Simulation summary

Calculations on LiBaSb [P4/nmm] with DFT-PBEsol yield a shear modulus (Hill average) of 20.93 GPa, a Young's modulus (Hill average) of 51.70 GPa, an elastic constant C11 of 65.02 GPa, an elastic constant C12 of 14.97 GPa, an elastic constant C13 of 20.81 GPa and an elastic constant C33 of 50.26 GPa. With PBEsol+SOC, we obtain for TiCu7 [Fm-3m] a magnetic moment of 0.09 μB/atom. With DFT-PBEsol, we obtain for CsRb2LuI6 [R3] a volume of 51.1 Å³/atom. Calculations on Be2Si2As3P [C2] with r2SCAN+D3(BJ) (remark: doubtful: it includes the strain energy of another functional's geometry) yield an energy of mixing from BeSiP2 and BeSiAs2 in the I-42d structure of 3.657 meV/atom. Calculations on Zr2PtAu [P4/mmm] with PET-MAD-S 1.6 (machine-learned potential) (remark: doubtful: it relaxed to a cell whose proportions differ from the given one's by over 8%) yield a lowest optical phonon at the zone centre (negative if imaginary) of 18.55 cm⁻¹. With OFR2, we obtain for PdPt2Bi2 [R-3m] (+2% biaxial strain in the (0001) plane, other dimensions held) a density of states within about 0.2 eV of the Fermi level of 0.442 states/eV per atom, an energy relative to the unstrained cell of 13.86 meV/atom and a mean in-plane stress, positive in tension of 5.010 GPa. Calculations on Rb2LaBiTe3S [Pm] with DFT-PBEsol yield a volume of 36.3 Å³/atom. Calculations on Heusler VNi2Sn with DFT (r2SCAN) yield a density of states within about 0.2 eV of the Fermi level of 1.038 states/eV per atom, a mean Fermi velocity of 2.287 10⁵ m/s, a spin polarisation near the Fermi level of 39.18 % and a largest spin moment on one atom of 1.815 μB. With MACE-MPA-0 (machine-learned potential), we obtain for SrZrCo2 [P4/mmm] a volume of 20.4 Å³/atom. Calculations on HP1-silicon disulfide (+1.6% uniaxial strain along [010]) with HSE06+D3 (remark: without LO-TO splitting) yield a highest zone-center phonon of 616 cm-1. As measured, unstrained SiS2 (bulk chain structure of edge-sharing tetrahedra, Ibam) has a highest zone-centre phonon of 630 cm⁻¹ (Raman). With DFT-PBEsol, we obtain for Hg2Zn3SSe4 [R3m] a bulk modulus of 60 GPa. Calculations on Pb3Se2Te [C2/c] with DFT (r2SCAN) yield a calculated smallest direct gap of 0.793 eV. Calculations on V4Cr [R-3m] with DFT (LDA) yield a lowest optical phonon at the zone centre (negative if imaginary) of 225.3 cm⁻¹. Calculations on HgAt2 [P42/nmc] with PET-MAD-S 1.6+D3(BJ) (machine-learned potential) yield a formation energy of -0.40 eV/atom. With DFT (r2SCAN), we obtain for HfMo3C4 [Cmmm] a density of states within about 0.2 eV of the Fermi level of 0.524 states/eV per atom. With r2SCAN+rVV10, we obtain for Ta3MnS8 [R-3m] a volume of 20.2 Å³/atom. With RS-DDH, we obtain for LiBSe2 [I-42d] a calculated band gap of 3.07 eV. Calculations on RuPdNi2 [P4/mmm] with DFT-PBEsol (remark: without LO-TO splitting) yield a highest zone-center phonon of 253 cm-1. With DFT-PBEsol, we obtain for Cu2HgSiSeTe3 [Cm] (-3.6% uniaxial strain along [100]) an energy relative to the unstrained cell of 6.570 meV/atom and a uniaxial stress, positive in tension of -2.261 GPa. Calculations on dehydroxylated pyrophyllite (Al2Si4O11) [P-1] (+1.5% biaxial strain in the (001) plane) with HSE06+D3(BJ) yield a volume of 13.1 Å³/atom. In experiments on unstrained Al2Si4O11 (P-1), the volume is 13.02 Å³/atom (diffraction). Calculations on potassium germyl (KGeH3) [R3m] with QSGW yield a calculated band gap of 3.73 eV. Calculations on Au3AgZn2 [P4/mmm] with DFT (r2SCAN) (remark: without LO-TO splitting) yield a highest zone-center phonon of 169 cm-1. Calculations on Sr2LuPO6 [Fm-3m] with DFT-PBEsol yield a static dielectric constant of 20.8. Calculations on Y6Co4NiPd [I4/mmm] (-1.2% uniaxial strain along [100]) with hybrid DFT (HSE06) yield a calculated band gap of 0.00 eV. With GFN1-xTB (tight binding), we obtain for WMo3S8 [P-6m2] (+3.38% shear strain between [1-100] and [0001]) (remark: doubtful: it relaxed to a cell whose proportions differ from the given one's by over 8%) an energy relative to the unstrained cell of 0.463 meV/atom and a shear stress of 0.234 GPa. With DFT-PBEsol, we obtain for Au6Sn2Bi3Sb [Amm2] a calculated band gap of 0.00 eV. Calculations on SrZrAs2O8 [C2/m] (at 4 GPa) with revPBE0 yield a calculated band gap of 6.36 eV. With DFT-PBEsol, we obtain for Na2PbGeS4 [I-42m] a mean electronic relative permittivity of 6.526, a long-wavelength refractive index (mean over directions) of 2.555 and a birefringence (extraordinary less ordinary index) of 0.444. With HISS, we obtain for Ta2W3IrAl2 [P4mm] a density of states within about 0.2 eV of the Fermi level of 0.412 states/eV per atom. Calculations on CdPbC4N4S4 [C2] with DFT-PBEsol yield a lowest optical phonon at the zone centre (negative if imaginary) of 41.35 cm⁻¹, a mean electronic relative permittivity of 4.218 and a long-wavelength refractive index (mean over directions) of 2.054. Calculations on A15 Ta3Au with DFT (LDA) yield a density of states within about 0.2 eV of the Fermi level of 1.378 states/eV per atom. With DFT (r2SCAN), we obtain for ScPt2Sn [P4/mmm] a density of 12.92 g/cm³, a mean distance to the nearest neighbour of 2.864 Å, a lattice constant a of 4.418 Å, a lattice constant c of 3.647 Å and a mean distance from the Pt site to its 12 nearest neighbours of 2.951 Å.